Computed values

DFT (r2SCAN) run on cristobalite-type GeO2 in No. 92 finished: atomic volume = 14.7 Å^3/atom [experimental value: GeO2 (P42/mnm): volume 9.21 Å³/atom (diffraction)]
DFT (r2SCAN) run on SnCd3SSe3 in No. 160, at 1.5 gigapascals finished: relative volume change = -2.097 %
optPBE-vdW run on ceria (CeO2) in Fm-3m (remark: without LO-TO splitting) finished: maximum zone-center phonon frequency (no LO-TO splitting) = 419 cm-1 [experimental value: highest zone-centre phonon 465 cm⁻¹ (fluorite)]
DFT (r2SCAN) run on KVOBr3Cl in P1, +1.5% biaxial strain in the (001) plane finished: softest optical mode frequency at q = 0 (negative if unstable) = 49.25 cm-1
DFT-PBEsol run on CaYAgSSe2 in No. 63 finished: bulk modulus B = 58 GPa
DFT (r2SCAN) run on Sn2Si3 in No. 160, at the lattice parameters of Ge2Si3 finished: D(E) averaged from about 0.2 eV below to about 0.2 eV above E_F = 0.072 states/eV per atom
DFT-PBEsol run on GaAl2PAs2 in No. 156 finished: atomic volume = 22.0 Å^3/atom
DFT (LDA) run on InAl2NAs2 in P3m1 (remark: without LO-TO splitting) finished: maximum zone-center phonon frequency (no LO-TO splitting) = 687 cm-1
HSE06+BSE run on K2NiF4-type Rb2MgF4 in I4/mmm, +3% uniaxial strain along [100] finished: binding energy of the first direct exciton = 1.560 eV, optical gap (lowest bright exciton) = 6.979 eV, RI at 589 nm (incl. excitons) = 1.501
DFT-PBEsol run on Ta2NbC2 in No. 15 finished: bulk modulus B = 258 GPa
WC run on ErFe2Si2 in No. 139, (001) plane strained biaxially by +2% (remark: doubtful) finished: D(E) averaged from about 0.2 eV below to about 0.2 eV above E_F = 3.996 states/eV per atom
DFT (r2SCAN) run on La4Sn3PbO4 in I4mm finished: ΔH_f = -2.36 eV atom⁻¹
hybrid DFT (HSE06) run on Ta2RuCu in No. 65 finished: ΔH_f = -0.14 eV atom⁻¹
N12 run on CsRbTl2Hg2S4 in No. 3 finished: ΔH_f = -0.47 eV atom⁻¹
MACE-MPA-0 (machine-learned potential) run on NbAu in No. 67 finished: ΔH_f = -0.13 eV atom⁻¹
hybrid DFT (HSE06) run on SrMg2InAl in No. 107 (remark: doubtful: it includes the strain energy of another functional's geometry) finished: ΔH_f = -0.24 eV atom⁻¹
DFT (LDA) run on Sr3CaCu2 in No. 123 finished: atomic volume = 30.0 Å^3/atom
hybrid DFT (HSE06) run on AlIr2Sn2 in P-3m1 finished: elastic tensor component C33 = 256.2 GPa, elastic tensor component C44 = 74.43 GPa, polycrystalline Poisson's ratio ν (Hill average) = 0.350, aggregate compressional wave velocity V_P = 4.489 km/s, speed of sound (shear waves, polycrystal) = 2.155 km/s, elastic Debye temperature θ_D = 275.6 K
DFT-PBEsol run on ScPdSi in No. 62 finished: elastic Debye temperature θ_D = 409.0 K [experimental value: Debye temperature 354 K (orthorhombic TiNiSi type, calorimetric, heat capacity)]
PET-OMAD-S (machine-learned potential) run on SiS2 in No. 33, +1.5% biaxial (001) strain at constant perpendicular cell length finished: softest optical mode frequency at q = 0 (negative if unstable) = 80.83 cm-1
DFT (r2SCAN) run on CuPd5As in No. 123 finished: atomic volume = 15.2 Å^3/atom
PET-OMat-S (machine-learned potential) run on Cu2ZnSnSeTe3 in No. 8, +3% biaxial (001) strain at constant perpendicular cell length finished: softest optical mode frequency at q = 0 (negative if unstable) = 53.48 cm-1
DFT (LDA) run on Sn3GeSe8 in No. 10 (remark: doubtful: it includes the strain energy of another functional's geometry) finished: ΔH_f = -0.23 eV atom⁻¹
BLYP run on Mg2HgGe in No. 225 finished: aggregate compressional wave velocity V_P = 3.463 km/s, speed of sound (shear waves, polycrystal) = 1.855 km/s, elastic Debye temperature θ_D = 223.4 K
hybrid DFT (HSE06) run on SrCaPt2Cd in No. 44 finished: calculated electronic band gap = 0.00 eV
DFT-PBEsol run on Lu5C in No. 166 finished: density = 10.30 g/cc, average nearest-neighbor distance ⟨d_NN⟩ = 2.861 Å, length of lattice vector a = 3.405 Å, lattice constant c = 42.72 Å, average distance from the Lu site to the atoms in its nearest-neighbour shell = 3.280 Å
HISS run on WSCl4 in No. 2, at 0.5 gigapascals finished: calculated electronic band gap = 3.17 eV
r²SCAN+SOC run on Ca2PtCu3 in R-3m finished: atomic volume = 17.2 Å^3/atom
hybrid DFT (HSE06) run on HfTi2Rh2NiAl3 in Amm2 finished: ΔH_f = -0.86 eV atom⁻¹
vdW-DF3-opt1 run on Zn2Sn2S3Se in Cm finished: directionally averaged hole effective mass (harmonic mean) = 0.836 m0
DFT-PBEsol run on ZnTi5 in P-6m2 (remark: doubtful) finished: ρ_0λ along c = 25.48 10⁻¹⁶ Ω m²
PET-MAD-S 1.6 (machine-learned potential) run on CsHgBrICl in No. 11 (remark: doubtful: the cell and its end members may not have kept one structure) finished: E_mix (ref. CsHgBrI2 and CsHgBrCl2, both P21/m) = 0.954 meV per atom